Calculated properties

Crystal	Symmetry	System	Theory	Néel temperature from linear-response theory [K]	measured
Fe₂Sr₃SiO₈	Pmc2₁	-	r2SCAN linear response, Monte Carlo	604	-
LaBi3Fe4O12	R3c	-	r2SCAN linear response, Monte Carlo	661	-
CoCsO₂	I4̄2d	-	r2SCAN linear response, Monte Carlo	585	CoCsO2 (Cmce): Néel temperature = 423.7 K (by muon-spin relaxation)
ThNiO₃	Pm3̄m	-	r2SCAN linear response, Monte Carlo	781	-
KCoO2	I-42d	transition: Néel	PBE+U linear response, Monte Carlo	704	-
Ac3BiFe4O12	Pm	-	r2SCAN linear response, Monte Carlo	684	-
CuCa₂O₂Cl₂	I4/mmm	-	r2SCAN linear response, Monte Carlo	241	Néel temperature = 247 K (by neutron diffraction, on a single crystal)
NiAcLaO₄	I4mm	-	r2SCAN linear response, Monte Carlo	242	-
SrLaFeO4	I4mm	-	r2SCAN linear response, Monte Carlo	377	SrLaFeO4 (K2NiF4 type, I4/mmm): Néel temperature = 380 K
CuCo2FeS4	C2	transition: Néel	r2SCAN linear response, Monte Carlo	502	-
NiNaF₃	Pm3̄m	-	r2SCAN linear response, Monte Carlo	335	NiNaF3 (orthorhombic distorted perovskite, Pnma): Néel temperature = 156 K
TcWLi₂O₆	R3	transition: Néel	r2SCAN linear response, Monte Carlo	83	-
Fe(OH)2F	C2	transition: Néel	r2SCAN linear response, Monte Carlo	520	-
VNaAs	P4/nmm	-	r2SCAN linear response, Monte Carlo	180	-
cubanite (Fe₂CuS₃)	-	-	r2SCAN linear response, Monte Carlo	1041	-
Co₂LuKO₅	P4/mmm	-	r2SCAN linear response, Monte Carlo	926	-